Simulation summary

compound	space group	system	theory	remark	result	expt.
PtCu2Ni4	P-1	-	PET-OMat-S (machine-learned potential)	-	formation enthalpy -0.02 eV/atom	-
VGeO4	I41md	-	LDA	doubtful: it includes the strain energy of another functional's geometry	formation enthalpy -2.37 eV/atom	-
Ca4PAsBr2	P2/m	-	HSE06	-	theoretical maximum bandgap in the neighbourhood of the Fermi energy 2.225 eV; theoretical HOMO-LUMO energy gap ΔE_HL 2.225 eV	-
ordered Mg0.5Cd0.5Se0.5Te0.5	Cc	neutral missing selenium atom (V_{Se}), 32-atom cell	HSE06	-	theoretical maximum bandgap in the neighbourhood of the Fermi energy 2.204 eV; theoretical HOMO-LUMO energy gap ΔE_HL 2.204 eV	-
CdSn2I6	C2/m	-	rVV10	-	unit-cell edge length a 15.92 Å; b-axis length 4.450 Å; lattice constant c 10.39 Å	-
Ge2AlTaO6	-	sheet	HSE12	-	electron affinity 2.51 eV	-
Ba4PbAt4 (110)	C2/m	9.6 Å film	PBEsol	-	IP 3.05 eV	-
MgYRh	P-62m	-	PBEsol	-	bulk modulus K 88 GPa	-
TaNbCrFe (110)	P4mm	8.6 Å film	r²SCAN	-	N(E) within ~0.2 eV of E_F 0.814 states/eV per atom; spin polarization around the Fermi energy 6.22 %; maximum local spin moment 2.503 Bohr magnetons	-
Fe8NiGa3	P1	close pair	HSE06	doubtful: it includes the strain energy of another functional's geometry	E_int of the pair (< 0 for attraction) -0.668 eV	-
HfSnS2 (10-10)	R-3m	10.0 Å film	r²SCAN	doubtful	N(E) within ~0.2 eV of E_F 0.314 states/eV per atom	-
CoPt2Al4 (0001)	R-3m	20.3 Å film	OFR2	doubtful: the average over energy may be far from the value at the Fermi level itself, and can even change the other way	N(E) within ~0.2 eV of E_F 0.165 states/eV per atom	-
In7As2Sb5	C2/m	-	r²SCAN	-	N(E) within ~0.4 eV of E_F 0.522 states/eV per atom	-
Ag5Se2S (100)	Imm2	8.8 Å film	r²SCAN	doubtful: it includes the strain energy of another functional's geometry	surface formation energy 0.24 J/m2	-
CaFeNiAs2	-	(100) film, about 8 Å thick, with Sb for the outermost As	PBEsol	-	N(E) within ~0.2 eV of E_F 0.716 states/eV per atom; spin polarization around the Fermi energy -4.18 %; maximum local spin moment 2.147 Bohr magnetons	-
Sb2Se2Te	R-3m	substitutional phosphorus impurity at the selenium site (P_{Se}), 1 in 14	HSE06+D3(BJ)	doubtful: the k-mesh, or the interpolation on it, may be too coarse	theoretical maximum bandgap in the neighbourhood of the Fermi energy 0.631 eV	-
TaPt5	-	(110)-oriented film, about 14 Å thick ({311} on the underlying cubic axes), with Pd for the outermost Pt	PBEsol	-	N(E) within ~0.2 eV of E_F 0.624 states/eV per atom	-
Sc5TiIn6	Immm	-	PBEsol	-	bulk modulus K 77 GPa	-
FeHgO	C2/m	-	PBEsol+SOC	-	total magnetic moment per atom 0.97 μ_B/atom	-
Sc5Pd4Zn	P4/mmm	neutral missing palladium atom (V_{Pd}) (site 2 of 2), 40-atom cell	r²SCAN	-	mean radial displacement of the defect's first coordination shell (positive outward) -0.040 Å; displacement d_max of the most displaced host atom 0.145 Å	-
Ni2ZnSn4	C2/m	-	PBEsol	-	N(E) within ~0.4 eV of E_F 0.381 states/eV per atom	-
AgAl5	P-3m1	(10-10) surface, 9.9 Å film	PBEsol	-	surface formation energy 1.04 J/m2	-
V2ZnN (10-10)	P63/mmc	5.0 Å film	r²SCAN	-	average nearest-neighbor distance 2.092 Å; height difference between the highest and lowest nuclei in the film 6.185 Å; minimum nearest-neighbour distance 1.942 Å	-
Zr2Al3	P4/m	-	PBEsol	-	formation enthalpy -0.50 eV/atom	Zr2Al3 (Fdd2): formation enthalpy = -270 kJ/mol (Knudsen effusion)